Calculated properties

| Formula | Space group | System | Theory | Result | experiment |
|---|---|---|---|---|---|
| TaZn5 | Cmmm | - | DFT-r2SCAN | density ρ 9.64 g/cm3; energy relative to competing phases 60 meV/atom; cohesive energy 2.55 eV per atom; total density of states (TDOS) at EF 0.30 per eV per atom | - |
| Mg₂GaSbTe₂ | P3m1 | - | G0W0 from r2SCAN (with r2SCAN's spin-orbit coupling added) | theoretical min. direct gap (G0W0, incl. SOC) 1.09 eV; theoretical difference between the direct and fundamental band gaps (G0W0+SOC) 0.00 eV | - |
| HgPbSb (mercury lead antimonide) | P6̄m2 | - | r2SCAN+rVV10 | mean atomic volume 28.6 A^3/atom | - |
| Li₂HfTiIr₂GeSi | P4̄m2 | - | DFT-HSE06 | theoretical band gap 1.73 eV | - |
| MgAl2S4 | Fd-3m | - | r2SCAN+rVV10 | mean atomic volume 18.7 A^3/atom | MgAl2S4 (Pnma): volume = 19.10 Å³/atom (diffraction) |
| LiNbOF₄ | P4/n | temperature: 300 | Boltzmann equation in PET-MAD, on a structure that the potential relaxed and DFT didn't | coherence fraction κC/κL at room temperature (MLIP, BTE) 16.20 %; 4ph share of the total scattering rate of heat-carrying phonons at room temperature (phonon BTE with an ML potential) 19.7 %; Λ50 at room temperature (phonon BTE, MLIP) 4.3 nm; MLIP lattice thermal conductivity in the a direction at room temperature from the phonon BTE 1.37 W/m·K; MLIP-BTE κl ∥ b at room temperature 1.37 W/m·K; c-axis κ_lat at room temperature from Boltzmann transport with a machine-learned force field 4.21 W/m·K | - |
| PtSn₃Se₄S₄ | R3̄m | - | r2SCAN+rVV10 | G 22 GPa; modulus of elasticity 55 GPa | - |
| MgGeSe₂ | R3̄m | - | DFT-HSE06 | theoretical band gap 1.22 eV | - |